Crystal	Space group	Functional	Remark	Result	experiment
CoPt2Ni3	C2/m	PET-OMat-S (machine-learned potential)	-	shear modulus (Hill average) 94.01 GPa; Young's modulus (Hill average) 244.9 GPa; Poisson's ratio (Hill average) 0.303; longitudinal speed of sound in a polycrystal 4.928 km/s; transverse speed of sound in a polycrystal 2.622 km/s; elastic Debye temperature 374.3 K	-
wurtzite GaN	P63mc	MACE-MPA-0 (machine-learned potential)	-	shear modulus (Hill average) 102.0 GPa; Young's modulus (Hill average) 251.1 GPa; elastic constant C11 309.8 GPa; elastic constant C12 103.0 GPa; elastic constant C13 56.24 GPa; elastic constant C33 346.5 GPa	shear modulus = 123 GPa (isotropic average of measured elastic constants), Young's modulus = 294 GPa, C11 = 390 GPa (298 K), C12 = 145 GPa (wurtzite, single crystal, bulk), C13 = 106 GPa (single crystal, 300 K), C33 = 398 GPa (wurtzite)
rhombohedral Cd2Hg2ZnTe5 (cadmium mercury zinc telluride)	R3m	rev-vdW-DF2	-	shear modulus (Hill average) 11.50 GPa; Young's modulus (Hill average) 31.09 GPa; elastic constant C11 55.60 GPa; elastic constant C12 28.41 GPa; elastic constant C13 25.06 GPa	-
TiBiAl2O6	R3	MACE-MPA-0 (machine-learned potential)	-	shear modulus (Hill average) 66.66 GPa; Young's modulus (Hill average) 173.9 GPa; elastic constant C11 289.6 GPa; elastic constant C12 140.9 GPa; elastic constant C13 73.47 GPa; elastic constant C33 215.2 GPa	-
cubic Li3TlSe3 (lithium thallium selenide)	Pm-3m	PET-MAD-S 1.6 (machine-learned potential)	-	shear modulus (Hill average) 20.87 GPa; Young's modulus (Hill average) 52.84 GPa; elastic constant C11 76.27 GPa; elastic constant C12 18.31 GPa; elastic constant C44 16.72 GPa; highest zone-centre vibration of the computed cell 225.8 cm⁻¹	-
monoclinic Al4N2SbP	Pm	MACE-MPA-0 (machine-learned potential)	-	shear modulus (Hill average) 38.56 GPa; Young's modulus (Hill average) 103.5 GPa; highest zone-centre vibration of the computed cell 585.5 cm⁻¹; Poisson's ratio (Hill average) 0.342; longitudinal speed of sound in a polycrystal 6.613 km/s; transverse speed of sound in a polycrystal 3.244 km/s	-
monoclinic IrCoSi2 (iridium cobalt silicide)	P21	PBE	doubtful	shear modulus (Hill average) 83.85 GPa; Young's modulus (Hill average) 225.1 GPa; Poisson's ratio (Hill average) 0.342; longitudinal speed of sound in a polycrystal 5.807 km/s; transverse speed of sound in a polycrystal 2.845 km/s; elastic Debye temperature 412.0 K	-
trigonal Hf4ZrSe10 (hafnium zirconium selenide)	P-3m1	PET-OMat-S+D3(BJ) (machine-learned potential)	-	shear modulus (Hill average) 28.80 GPa; Young's modulus (Hill average) 69.72 GPa; elastic constant C11 121.0 GPa; elastic constant C12 26.73 GPa; elastic constant C13 12.11 GPa; elastic constant C33 51.81 GPa	-
rhombohedral Sc4SbAs3Se8Te4	R3m	PET-OMAD-S+D3(BJ) (machine-learned potential)	-	shear modulus (Hill average) 35.17 GPa; Young's modulus (Hill average) 87.22 GPa; elastic constant C11 97.26 GPa; elastic constant C12 29.10 GPa; elastic constant C13 38.86 GPa; elastic constant C33 95.57 GPa	-
cubic Cs4IBr3	Pm-3m	PET-OMat-S (machine-learned potential)	-	shear modulus (Hill average) 4.72 GPa; Young's modulus (Hill average) 12.13 GPa; energy of mixing from CsI and CsBr in the Fm-3m structure 10.93 meV/atom; Poisson's ratio (Hill average) 0.284; longitudinal speed of sound in a polycrystal 2.120 km/s; transverse speed of sound in a polycrystal 1.164 km/s	-
rhombohedral B2NP	R3m	SevenNet-0 (machine-learned potential)	-	shear modulus (Hill average) 77.82 GPa; Young's modulus (Hill average) 211.4 GPa; elastic constant C11 379.0 GPa; elastic constant C12 298.3 GPa; elastic constant C13 96.60 GPa; elastic constant C33 504.2 GPa	-
rhombohedral Ni-Au compound Ni3Au2	R-3m	EAM (force field)	-	shear modulus (Hill average) 35.47 GPa; Young's modulus (Hill average) 97.74 GPa; elastic constant C11 192.2 GPa; elastic constant C12 109.6 GPa; elastic constant C13 99.53 GPa; elastic constant C33 199.5 GPa	-